Simulation summary

Within PBEsol, ordered Ga0.5Al0.25In0.25As0.75Sb0.25 in Cm ((100) in-plane biaxial strain of +1%) is found to have a volume of 26 Å³/atom.
Within PBEsol, Zn4S3O in P-43m is found to have a volume of 17 Å³/atom.
indium(III) oxide (In2O3) in P6_3/mmc (pressurized to 4 GPa) was studied in BLYP, where its volume equals 14 Å³/atom. When In2O3 (R-3c) at ambient pressure is measured, the volume is 12.61 Å³/atom (diffraction).
Within HISS+SOC, YVO4 in I41/amd is found to have a volume of 13 Å³/atom. In the lab, it shows a volume of 13.28 Å³/atom (diffraction).
Ir6Zn3ZrAl2 in Immm (-0.75% biaxial strain in the (100) plane) was studied in r2SCAN, where its volume equals 14 Å³/atom.
Within vdW-DF2, CuRh2 in P-3m1 is found to have a volume of 15 Å³/atom.
intermetallic ZrRhNiCu in Pmmm (+3% uniaxial deformation along [001]) was studied in PBEsol, where its volume equals 14 Å³/atom.
intermetallic AuCu in Pm-3m was studied in HSE06, where its volume equals 15 Å³/atom. In experiments on AuCu (P4/mmm), the volume is 14.39 Å³/atom (diffraction).
Within PET-OMAD-S (machine-learned potential), Bi2O2Se in I4/mmm is found to have a volume of 18 Å³/atom. In experiments on it, the volume is 18.49 Å³/atom (diffraction).
intermetallic Mg5PdSn in P4/mmm was studied in PET-MAD-S 1.6 (machine-learned potential), where its volume equals 21 Å³/atom.
intermetallic Pd5Al7 in I4mm was studied in SG4, where its volume equals 16 Å³/atom.
hexagonal lutetia was studied in HSE06, where its volume equals 13 Å³/atom. When Lu2O3 (I213) is measured, the volume is 14.02 Å³/atom (diffraction).